First-principles data

Formula  Symmetry  System  Method  Result  experiment
TiNbSr2O6  #87  -  PBE  volume 12.8 Å³ per atom  -
CsPbF2I  Pmmm  -  PBE  formation energy -2.05 eV per atom  -
NbAg2NaTe4  #121  -  PBE  volume 35.4 Å³ per atom  -
Hg4Zn4S7Se  P3m1  -  r2SCAN+D3(BJ)  volume 22.7 Å³ per atom  -
Al2NiRu  #99  -  MACE-MPA-0 (machine-learned potential)  volume 12.9 Å³ per atom  -
ScBN2  #160  on the lattice of GaBN2  HSE03  computed band gap 3.71 eV  -
MoReSe4  -  sheet, -1.5% biaxial strain in its plane  r2SCAN  work function 4.38 eV  -
defect chalcopyrite CdGa2S4  I-4  -  PET-OMAD-S+D3(BJ) (machine-learned potential)  volume 21.2 Å³ per atom  volume = 22.37 Å³/atom (diffraction)
Mn4Y3Si4  #71  -  PBE  largest spin moment on one atom 2.490 μB  -
CdPbSeTe  #160  -  r2SCAN+rVV10+SOC  volume 35.0 Å³ per atom  -
ZrS2  P-3m1  -  PBE+D3(BJ)  bulk modulus 39 GPa  bulk modulus = 32.7 GPa (powder, synchrotron XRD without pressure medium)
Zn3Cd3Mg2O8  #156  +2.4% uniaxial strain along [0001]  PBE0@PBE  computed band gap 2.35 eV  -